Simulation summary

HSE06@PBE run on SnSi2 (P3m1, #156) finished: calculated band gap = 0.6 eV
PET-MAD-S 1.6 (machine-learned potential) run on Ga2Al3As5 (R3m, #160) finished: elastic constant C44 = 34.99 GPa, Poisson's ratio (Hill average) = 0.251, Vickers hardness (empirical estimate) = 6.030 GPa, longitudinal speed of sound in a polycrystal = 5.272 km/s, transverse speed of sound in a polycrystal = 3.041 km/s, elastic Debye temperature = 354.1 K
PBEsol run on In2GaAlO6 (R3, #146) finished: volume = 11 Å³ per atom
GFN1-xTB (tight binding) run on Ge3Si11 (R3m, #160) finished: elastic constant C13 = 44.85 GPa, elastic constant C33 = 153.7 GPa, elastic constant C44 = 38.97 GPa, Poisson's ratio (Hill average) = 0.271, Vickers hardness (empirical estimate) = 6.622 GPa, longitudinal speed of sound in a polycrystal = 7.077 km/s
HSE03 run on Ba2ZrTiO6 (Fm-3m, #225), (001) plane strained biaxially by +2%, remaining dimensions unchanged finished: calculated band gap = 3.5 eV; vs observed: unstrained Ba2ZrTiO6 (alloy, Pm-3m): band gap 3.3 eV (diffuse reflectance)
PBE run on PtNiCu2 (Pmm2, #25) (remark: doubtful) finished: spin polarisation near the Fermi level = -24.23 %
PBEsol+SOC run on Se (Pm-3m) finished: density of states within about 0.2 eV of the Fermi level = 0.506 states/eV per atom, mean Fermi velocity = 15.19 10⁵ m/s
PBEsol run on WMoN2 (C2/m) finished: formation energy = -0.5 eV per atom